DFT results

Crystal & Symmetry & System & experimental value & Method & Result \\
\hline
ordered CuIn$_{0.5}$Al$_{0.5}$O$_2$ & C2/c & - & - & r²SCAN & computed band-gap energy 1.38 eV \\
fcc scandium trihydride & - & - & - & r2SCAN+rVV10 & crystal density 3.00 g/cm^3; E$_{compound}$ − E$_{competing}$ phases 109 meV/atom; cohesive energy E$_c$ 3.33 eV atom⁻¹; DOS(E$_F$) 0.19 per eV per atom \\
SrZrGe2O7 & C2 & - & - & HSE06 & computed direct gap E$_g$^dir 5.81 eV \\
bromargyrite (silver(I) bromide) & - & - & band gap = 2.5 eV (powder, UV-vis diffuse reflectance) & HSE06 & computed band-gap energy 2.03 eV \\
Hf$_3$Os & Pm-3m & - & - & PBE & computed band-gap energy 0.00 eV \\
Mg center in Al$_{22}$Ga$_{14}$N$_{36}$ & - & - & - & VASP (PBE+U) & trap level above the valence band edge 0.5210 eV; capture barrier for holes 0.00237 eV; log₁₀ of the hole capture rate constant -4.32 cm³/s; radiative capture coefficient for electrons 1.00 10⁻¹³ cm³/s \\
K2AgYBr6 & P21/c & - & - & r2SCAN+rVV10 & heat of formation -1.76 eV atom⁻¹ \\
NaVTeO$_6$ & Ima2 & - & - & r2SCAN+U & crystal density 3.79 g/cm^3; E$_{compound}$ − E$_{competing}$ phases 1 meV/atom \\
Si: the Si(001) surface with 3 Ge and 2 H added, and 1 Si removed, structure e8eda5 & - & - & - & our DFT code (PBEsol) & energy relative to the starting structure 1.02 eV \\
BaThB$_2$C$_2$ & C2/m & - & - & r²SCAN & net magnetization 0.00 μB/atom \\
Y5Sn3 & P63/mcm & (0001) surface, another cut & - & r²SCAN & surface energy σ 1.07 J m-2 \\
LaPt$_3$S$_4$ & Pm-3n & - & - & r2SCAN+rVV10 & atomic volume 18.9 Å^3/atom \\
AlN: AlN with 1 Sc and 2 H added, and 1 Al removed, in charge state +2, structure 3d8825 & - & - & - & our DFT code (PBEsol) & energy relative to the starting structure -0.75 eV \\
In$_3$TaS$_4$ & I-43m & - & - & r2SCAN+rVV10 & net magnetization 0.00 μB/atom \\
YAgTe$_2$ & Pnma & - & - & r²SCAN & computed band-gap energy 1.51 eV \\
palladium dioxide & Pnnm & - & - & r²SCAN & heat of formation -0.45 eV atom⁻¹ \\
PbPtS$_2$ & P4bm & - & - & PBEsol & atomic volume 21.2 Å^3/atom \\
CaPdSb & F-43m & (110) surface & - & r²SCAN & vacuum work function 3.45 eV \\
GaAlSiO5 & P-1 & - & - & evGW0 & computed band-gap energy 8.10 eV \\
NaInSi$_2$O$_6$ pyroxene & - & - & - & r2SCAN+rVV10 & heat of formation -2.69 eV atom⁻¹ \\
aluminum oxide chloride & Pmmn & - & - & r2SCAN+rVV10 & separation between the STH level and the top of the valence band 2.45 eV; STH binding energy 0.77 eV \\
TlLaOF2 & P4/nmm & - & - & HSE06 & computed direct gap E$_g$^dir 3.81 eV \\
KLaIr$_4$Ga$_4$ & P4/mmm & (001) facet & - & PBE & vacuum work function 2.13 eV \\
CsHg & R-3m & - & - & r2SCAN+rVV10 & heat of formation -0.23 eV atom⁻¹ \\